N12 predicts that CrBiO₃ (Pm-3m) has a volume of 11.1 Å3/atom. In experiments on CrBiO3 (C2/c), the volume is 11.77 Å³/atom (80 K, diffraction).
HSE06 gives hexagonal CdTe (+3% shear strain between [0001] and [11-20]) a calculated smallest valence-to-conduction band gap at the same k-point of 1.503 eV, a hole conductivity effective mass (directional harmonic mean) of 0.257 m₀, a strain energy of 1.206 meV/atom and a τ of 0.363 GPa. In experiments on CdTe (P63mc), the band gap is 1.47 eV (film, UV-Vis absorption). In experiments on unstrained CdTe (zincblende, F-43m), the hole mass is 0.63 m_e (300 K).
LDA+SOC gives VTe2 (P63mc) a near-Fermi-level density of states (DOS, window half-width ≈ 0.2 eV) of 0.826 states/eV per atom, a max. atomic spin moment ms of 0.633 μ_B and a highest atom-resolved orbital moment mL in absolute value of 0.007 μ_B.
rVV10 predicts that MnGeSe4 (C2/m) (no spin) has a volume of 21.2 Å3/atom.
r2SCAN predicts that La₄Ir₃Ge (Pmm2) (at 6 GPa) has a near-Fermi-level density of states (DOS, window half-width ≈ 0.2 eV) of 0.499 states/eV per atom.
LDA predicts that Pb3SSe2 (P-3m1) (remark: doubtful: the gap is so narrow that the bands may be inverted) has a hole conductivity effective mass (directional harmonic mean) of 0.112 m₀.
r2SCAN predicts that Ir₂AgRu₄ (Imm2) (on the lattice of Ni2AgRu4) has a near-Fermi-level density of states (DOS, window half-width ≈ 0.2 eV) of 0.851 states/eV per atom.
PET-OMat-S (machine-learned potential) predicts that FeRhCo₂ (P4/mmm) (remark: without LO-TO splitting) has a highest Γ-point phonon frequency of 251 1/cm.
PET-OMat-S (machine-learned potential) predicts that TiAg₄Cu₅ (P3m1) has a c44 of 26.88 GPa, a Poisson's ratio (Voigt–Reuss–Hill average) of 0.387, a longitudinal sound velocity vl (polycrystalline) of 4.050 km/s, a vt (polycrystal) of 1.738 km/s and a Debye temperature (elastic) of 237.6 K.
vdW-DF-cx gives skippenite (Bi2Se2Te) (R-3m) a CBM effective mass of 0.14 m₀.
r2SCAN+D3(BJ) predicts that KP₆ (Pm-3m) (remark: doubtful) has a near-Fermi-level density of states (DOS, window half-width ≈ 0.2 eV) of 0.289 states/eV per atom.
SOGGA predicts that Pb₂Al₂O₅ (Immm) has a calculated band-gap energy of 1.78 eV.
r2SCAN predicts that In₅AlP₅As (P3m1) has a calculated band-gap energy of 0.99 eV.
WC gives Pt₇Pb (Fm-3m) a volume of 16.0 Å3/atom.
HSE06 gives Cd₂HfTiO₆ (R3) (+3% uniaxial strain along [0001]) a unit-cell edge length a of 5.342 Å, a unit-cell parameter c of 15.42 Å, a ρ_calc of 7.152 g/cm³, a mean nearest-neighbour distance of 2.018 Å, a shortest bond length from Hf to its first coordination sphere of 2.019 Å and a longest Hf–neighbour distance in the first coordination sphere of 2.139 Å.
r2SCAN predicts that Pd4Ag5 (Immm) (+1.5% biaxial strain in the (100) plane) has a longest Ag–neighbour distance in the first coordination sphere of 2.942 Å and a lattice strain perpendicular to the (100) planes of -1.315 %.
PBEsol+DMFT predicts that CrTaN2 (Cm) has a largest persistent d-electron local moment in the paramagnet of 2.610 μ_B and a maximum instantaneous local moment of a d shell of 2.886 μ_B.
LAK gives MoSi₂ (Pnma) a near-Fermi-level density of states (DOS, window half-width ≈ 0.4 eV) of 0.090 states/eV per atom.
HSE06@PBE gives NaYCl₂Br₂ (R3m) a calculated band-gap energy of 5.26 eV.
GFN1-xTB (tight binding) predicts that In₂GaAl₂P₅ (I-4m2) has a volume of 23.4 Å3/atom.
PBEsol predicts that Ag₄InSn₂Sb (Pmm2) has a Debye temperature (elastic) of 142.4 K.
PET-OMat-S+D3(BJ) (machine-learned potential) gives C10H6S2 (P-1) a volume of 11.4 Å3/atom. Experiment gives it a volume of 11.80 Å³/atom (298 K, diffraction).
PBEsol predicts that YScCu2O4 (P-3m1) (-3.6% biaxial strain in the (0001) plane, other dimensions held) has a calculated smallest valence-to-conduction band gap at the same k-point of 2.444 eV.
PET-OMat-S (machine-learned potential) predicts that HgMn₃Se₃Te (P3m1) (remark: not the ground state; without LO-TO splitting) has a highest Γ-point phonon frequency of 203 1/cm.